DFT results

tetragonal Ti$_5$In$_4$Ga [P4/mmm] was studied in r2SCAN meta-GGA, where its lattice constant a equals 2.946 Å, its lattice constant c equals 21.06 Å, its density equals 6.983 g/cm³ and its mean distance to the nearest neighbour equals 2.894 Å.

CoGe2 [C2/m] (+1% biaxial strain in the (001) plane) was studied in r2SCAN meta-GGA, where its lattice constant a equals 8.400 Å, its lattice constant b equals 3.430 Å, its lattice constant c equals 6.980 Å, its density equals 7.839 g/cm³, its mean distance to the nearest neighbour equals 2.405 Å and its shortest distance from Co to its first shell of neighbours equals 2.371 Å. When unstrained CoGe2 (face-centered orthorhombic) is measured, the density is 7.5 g/cm³.

Within r2SCAN meta-GGA, kesterite CZGS [I$\bar{4}$] is found to have a lattice constant a of 5.307 Å, a lattice constant c of 10.52 Å, a density of 4.409 g/cm³, a mean distance to the nearest neighbour of 2.273 Å, a shortest distance from Cu to its first shell of neighbours of 2.281 Å and a longest distance from Cu to its first shell of neighbours of 2.304 Å. In the lab, it shows a = 5.342, c = 10.51 Å (X-ray diffraction). In the lab, Cu2ZnGeS4 (orthorhombic wurtz-stannite, Pmn21) shows a density of 4.37 g/cm³ (observed).

Within r2SCAN meta-GGA, orthorhombic Sn$_2$Ge$_3$Si$_3$ [Amm2] is found to have a lattice constant a of 4.107 Å, a lattice constant b of 8.193 Å, a lattice constant c of 11.67 Å, a density of 4.564 g/cm³ and a mean distance to the nearest neighbour of 2.481 Å.

Within HSE06 hybrid DFT, CuPS3 [P42/mnm] (at 2 GPa) is found to have a lattice constant a of 5.208 Å, a lattice constant c of 14.93 Å, a density of 3.129 g/cm³, a mean distance to the nearest neighbour of 2.076 Å, a shortest distance from P to its first shell of neighbours of 1.999 Å and a longest distance from P to its first shell of neighbours of 2.097 Å. Experimentally, CuPS3 (P42/mnm) at ambient pressure has a = 5.256, c = 15.066 Å (X-ray diffraction).

Within r2SCAN meta-GGA, PdCoNi2Ge2 [P-6m2] is found to have a lattice constant a of 4.093 Å, a lattice constant c of 5.146 Å, a density of 9.520 g/cm³ and a mean distance to the nearest neighbour of 2.403 Å.

Within HSE06 hybrid DFT, orthorhombic Mg$_2$Zn$_3$S$_2$Se$_3$ [Imm2] ((010) biaxial strain, ε = +1%) is found to have a lattice constant a of 4.050 Å, a lattice constant b of 3.990 Å, a lattice constant c of 28.82 Å, a density of 3.892 g/cm³, a mean distance to the nearest neighbour of 2.455 Å and a shortest distance from Mg to its first shell of neighbours of 2.459 Å.

Within HSE06 hybrid DFT, trigonal In$_3$Y$_4$BN$_8$ [P3m1] is found to have a lattice constant a of 3.633 Å, a lattice constant c of 22.09 Å, a density of 5.413 g/cm³, a mean distance to the nearest neighbour of 2.088 Å, a shortest distance from In to its first shell of neighbours of 2.144 Å and a longest distance from In to its first shell of neighbours of 2.345 Å.

Within r2SCAN meta-GGA, triclinic Si$_6$CSn$_4$Ge [P1] ((010) biaxial strain, ε = -1.5%) is found to have a lattice constant a of 5.550 Å, a lattice constant b of 6.909 Å, a lattice constant c of 7.899 Å, a density of 4.581 g/cm³, a mean distance to the nearest neighbour of 2.263 Å and a shortest distance from Sn to its first shell of neighbours of 2.507 Å.

Au (gold) was studied in GGA-PBEsol, where its lattice constant a equals 4.082 Å, its density equals 19.24 g/cm³ and its mean distance to the nearest neighbour equals 2.886 Å. In experiments on it, a = 4.079 Å (fcc, 298 K, X-ray diffraction) and the density is 19.32 g/cm³ (fcc, 273 K).

orthorhombic Y$_2$Au$_3$Si [Pmm2] ((100) biaxial strain, ε = +1%) was studied in r2SCAN meta-GGA, where its lattice constant a equals 3.553 Å, its lattice constant b equals 4.427 Å, its lattice constant c equals 8.071 Å, its density equals 10.42 g/cm³, its mean distance to the nearest neighbour equals 2.738 Å and its shortest distance from Au to its first shell of neighbours equals 2.500 Å.

rhombohedral Ga$_5$N$_3$P$_2$ [R3m] was studied in r2SCAN meta-GGA, where its lattice constant a equals 3.449 Å, its lattice constant c equals 42.75 Å, its density equals 5.120 g/cm³ and its mean distance to the nearest neighbour equals 2.047 Å.

Within r2SCAN meta-GGA, tetragonal MgHfPtZn [P4$_2$/mmc] ((001) biaxial strain, ε = +1.2%) is found to have a lattice constant a of 4.608 Å, a lattice constant c of 6.450 Å, a density of 11.23 g/cm³, a mean distance to the nearest neighbour of 2.812 Å, a shortest distance from Zn to its first shell of neighbours of 2.812 Å and a longest distance from Zn to its first shell of neighbours of 2.812 Å.

Within r2SCAN meta-GGA, rhombohedral Pt$_3$AuSn$_8$ [R$\bar{3}$] (under an applied pressure of 4.5 GPa) is found to have a lattice constant a of 9.193 Å, a lattice constant c of 11.26 Å, a density of 10.47 g/cm³, a mean distance to the nearest neighbour of 2.661 Å, a shortest distance from Pt to its first shell of neighbours of 2.644 Å and a longest distance from Pt to its first shell of neighbours of 2.684 Å.

Within HSE06 hybrid DFT, Sn2SeSO10 [C2] (at 1.5 GPa) is found to have a lattice constant a of 6.965 Å, a lattice constant b of 8.476 Å, a lattice constant c of 7.105 Å, a density of 4.439 g/cm³, a mean distance to the nearest neighbour of 1.653 Å and a shortest distance from O to its first shell of neighbours of 1.462 Å.

trigonal V$_2$Re$_7$ [P$\bar{3}$m1] was studied in r2SCAN meta-GGA, where its lattice constant a equals 4.337 Å, its lattice constant c equals 7.959 Å, its density equals 18.00 g/cm³, its mean distance to the nearest neighbour equals 2.595 Å, its shortest distance from V to its first shell of neighbours equals 2.560 Å and its longest distance from V to its first shell of neighbours equals 2.655 Å.

rhombohedral MgLa$_2$NbO$_6$ [R$\bar{3}$] was studied in r2SCAN meta-GGA, where its lattice constant a equals 5.749 Å, its lattice constant c equals 13.29 Å, its density equals 6.433 g/cm³ and its mean distance to the nearest neighbour equals 2.113 Å.

NbOF2 [P4/mmm] was studied in r2SCAN meta-GGA, where its lattice constant a equals 4.081 Å, its lattice constant c equals 3.844 Å, its density equals 3.810 g/cm³ and its mean distance to the nearest neighbour equals 1.981 Å.

tetragonal Sc$_4$RuCo [I422] (under an applied pressure of 4 GPa) was studied in r2SCAN meta-GGA, where its lattice constant a equals 6.233 Å, its lattice constant c equals 5.695 Å, its density equals 5.101 g/cm³ and its mean distance to the nearest neighbour equals 2.700 Å.

orthorhombic RhAlCu$_2$ [Pmm2] ((001) biaxial strain, ε = -1%) was studied in r2SCAN meta-GGA, where its lattice constant a equals 2.703 Å, its lattice constant b equals 8.133 Å, its lattice constant c equals 4.620 Å, its density equals 8.401 g/cm³, its mean distance to the nearest neighbour equals 2.507 Å and its shortest distance from Rh to its first shell of neighbours equals 2.529 Å.

Within HSE06 hybrid DFT, tetragonal Pb$_2$Cd$_2$SnS$_5$ [I4mm] is found to have a lattice constant a of 4.098 Å, a lattice constant c of 28.80 Å, a density of 6.305 g/cm³, a mean distance to the nearest neighbour of 2.666 Å, a shortest distance from Sn to its first shell of neighbours of 2.617 Å and a longest distance from Sn to its first shell of neighbours of 3.561 Å.

Within HSE06 hybrid DFT, monoclinic MgGaF$_5$ [C2/c] ((100) biaxial strain, ε = -2.4%) is found to have a lattice constant a of 8.401 Å, a lattice constant b of 5.858 Å, a lattice constant c of 7.281 Å, a density of 3.910 g/cm³, a mean distance to the nearest neighbour of 1.864 Å and a shortest distance from F to its first shell of neighbours of 1.827 Å.

alpha-magnesium sesquicarbide ((001) biaxial strain, ε = +1%) was studied in HSE06 hybrid DFT, where its lattice constant a equals 5.318 Å, its lattice constant b equals 6.459 Å, its lattice constant c equals 3.688 Å, its density equals 2.219 g/cm³, its mean distance to the nearest neighbour equals 1.675 Å and its shortest distance from Mg to its first shell of neighbours equals 2.205 Å. In experiments on Mg2C3 (Pnnm), a = 5.279 Å (powder X-ray diffraction, on the paper's own axes). In experiments on unstrained Mg2C3 (Pnnm), the density is 2.204 g/cm³ (X-ray).

monoclinic InGaSbAs [Cm] (under an applied pressure of 2 GPa) was studied in r2SCAN meta-GGA, where its lattice constant a equals 14.22 Å, its lattice constant b equals 4.278 Å, its lattice constant c equals 7.415 Å, its density equals 5.700 g/cm³, its mean distance to the nearest neighbour equals 2.545 Å and its shortest distance from Ga to its first shell of neighbours equals 2.446 Å.

D019 Ni$_3$Sn (under an applied pressure of 2 GPa) was studied in r2SCAN meta-GGA, where its lattice constant a equals 5.231 Å, its lattice constant c equals 4.197 Å, its density equals 9.843 g/cm³, its mean distance to the nearest neighbour equals 2.533 Å, its shortest distance from Sn to its first shell of neighbours equals 2.616 Å and its longest distance from Sn to its first shell of neighbours equals 2.623 Å. Experiment gives Ni3Sn (DO19, P63/mmc) at ambient pressure a = 5.29, c = 4.24 Å.

Within GGA-PBEsol, monoclinic Rh$_2$Co [C2/m] ([010] axis strained uniaxially by -0.75%) is found to have a lattice constant a of 9.595 Å, a lattice constant b of 2.632 Å, a lattice constant c of 6.201 Å, a density of 11.60 g/cm³, a mean distance to the nearest neighbour of 2.555 Å and a shortest distance from Rh to its first shell of neighbours of 2.546 Å.

PbFCl-type bismuth oxide bromide was studied in HSE06+D3, where its lattice constant a equals 3.897 Å, its lattice constant c equals 8.498 Å, its density equals 7.847 g/cm³, its mean distance to the nearest neighbour equals 2.599 Å, its shortest distance from O to its first shell of neighbours equals 2.313 Å and its longest distance from O to its first shell of neighbours equals 2.313 Å. Experimentally, BiOBr (P4/nmm) has a = 3.923, c = 8.105 Å (tetragonal) and a density of 8.082 g/cm³ (tetragonal, 288 K).

Within GGA-PBEsol, Pu2O3 [P-3m1] (+2.4% uniaxial strain along [11-20]) is found to have a lattice constant a of 3.715 Å, a lattice constant c of 5.789 Å, a density of 12.65 g/cm³, a mean distance to the nearest neighbour of 2.308 Å, a shortest distance from O to its first shell of neighbours of 2.255 Å and a longest distance from O to its first shell of neighbours of 2.606 Å. When unstrained Pu2O3 (β, hexagonal, P-3m1) is measured, a = 3.841, c = 5.958 Å and the density is 11.47 g/cm³.

monoclinic C$_{12}$H$_{12}$S$_4$ [P2$_1$/c] (under an applied pressure of 3 GPa) was studied in r²SCAN+D3(BJ), where its lattice constant a equals 5.965 Å, its lattice constant b equals 13.12 Å, its lattice constant c equals 12.58 Å, its density equals 1.922 g/cm³, its mean distance to the nearest neighbour equals 1.236 Å and its shortest distance from S to its first shell of neighbours equals 1.731 Å.

Within r2SCAN meta-GGA, orthorhombic LaCe$_2$Fe$_3$Ge$_9$ [Fmm2] ((001) biaxial strain, ε = +1.5%) is found to have a lattice constant a of 6.154 Å, a lattice constant b of 18.47 Å, a lattice constant c of 9.791 Å, a density of 7.404 g/cm³, a mean distance to the nearest neighbour of 2.457 Å and a shortest distance from Ge to its first shell of neighbours of 2.246 Å.

triclinic Cs$_4$Tl$_4$Te$_4$SeS [P$\bar{1}$] was studied in r2SCAN meta-GGA, where its lattice constant a equals 8.311 Å, its lattice constant b equals 8.651 Å, its lattice constant c equals 9.802 Å, its density equals 5.400 g/cm³, its mean distance to the nearest neighbour equals 3.042 Å and its shortest distance from S to its first shell of neighbours equals 2.644 Å.

InAl4PSb4 [I-4] (at 1 GPa) was studied in HSE06 hybrid DFT, where its lattice constant a equals 9.565 Å, its lattice constant c equals 6.060 Å, its density equals 4.437 g/cm³, its mean distance to the nearest neighbour equals 2.537 Å, its shortest distance from Al to its first shell of neighbours equals 2.396 Å and its longest distance from Al to its first shell of neighbours equals 2.656 Å.